[r2SCAN meta-GGA] cubic barium zirconate: volume per atom = 15 Å3/atom; vs measured: volume 14.73 Å³/atom (diffraction)
[DFT (PBEsol)] TiO2(B) (space group C2/m), +2.4% biaxial strain in the (001) plane, other dimensions held: mean nearest-neighbour (NN) spacing = 1.876 Å, d_min(Ti–first shell) = 1.774 Å, maximum distance from Ti to its first-shell neighbors = 2.150 Å
[DFT (PBEsol)] BaPd2P2 (space group P4/mmm), on the lattice of BaPd2As2 (remark: doubtful): density of states within about 0.2 eV of the Fermi energy = 0.275 states/eV per atom
[WC] FeNiB (space group Fmmm), -2% biaxial strain in the (010) plane: net spin moment = 0.6 μ_B/atom
[PBE+D3] AgGaSeTe (space group P3m1): density of states within about 0.2 eV of the Fermi energy = 0.362 states/eV per atom, avg. Fermi velocity vF = 6.365 10⁵ m/s
[rSCAN] HfCl3 (space group P-31m) (remark: doubtful: it includes the strain energy of another functional's geometry): formation energy = -1.9 eV/atom; vs measured: HfCl3 (phase not stated): formation enthalpy -778 kJ/mol
[GFN1-xTB (tight binding)] CuAu-type Ga₀.₅In₀.₅P, +2.4% (001) biaxial strain: volume per atom = 25 Å3/atom
[MACE-MPA-0 (machine-learned potential)] lead iron nitride (Pb₂FeN₂) (space group I4/mmm) (remark: not the ground state): formation energy = 0.6 eV/atom
[rigid-ion Morse (force field)] ordered Mg₀.₄Zn₀.₆O (space group Imm2), +0.5% (010) biaxial strain: ΔE vs. the undeformed cell = 0.385 meV atom⁻¹, ⟨σ∥⟩ (tension positive) = 1.046 GPa
[DFT-LDA] potassium scandium zirconium oxide (KScZr₂O₆) (space group P4/mmm) (remark: doubtful): hole effective mass (harmonic mean over directions) = 1.187 m_e
[r2SCAN meta-GGA] cobalt palladium germanide (CoPdGe) (space group P3m1): calculated band gap = 0.0 eV
[DFT (PBEsol)] SnAs (space group R3m), on the lattice of BiAs: density of states within about 0.2 eV of the Fermi energy = 0.447 states/eV per atom, avg. Fermi velocity vF = 10.64 10⁵ m/s
[DFT (PBE)] GaBO₂S (space group Ima2) (remark: doubtful: it includes the strain energy of another functional's geometry): formation energy = -1.5 eV/atom
[DFT (PBEsol)] niobium phosphide (space group I4₁md), +1.5% (100) biaxial strain (remark: without LO-TO splitting): maximum zone-center phonon frequency (no LO-TO splitting) = 384 cm-1; vs measured: unstrained NbP (I41md): highest zone-centre phonon 391 cm⁻¹ (single crystal, Raman at room temperature)
[MACE-MPA-0 (machine-learned potential)] Ge₃N₂O₃ (space group Cmc2₁): Voigt–Reuss–Hill shear modulus = 67.99 GPa, modulus of elasticity (Hill average) = 176.4 GPa, Poisson's ratio (Hill) = 0.297, longitudinal sound speed in the polycrystalline material = 6.608 km s⁻¹, speed of sound (shear waves, polycrystal) = 3.548 km s⁻¹, elastic Debye temperature θD = 525.7 K
[PET-OMAD-S (machine-learned potential)] gold indium antimonide (Au₃In₂Sb) (space group C2/m): Voigt–Reuss–Hill shear modulus = 12.36 GPa, modulus of elasticity (Hill average) = 35.28 GPa, Poisson's ratio (Hill) = 0.427, longitudinal sound speed in the polycrystalline material = 2.801 km s⁻¹, speed of sound (shear waves, polycrystal) = 1.002 km s⁻¹, elastic Debye temperature θD = 122.5 K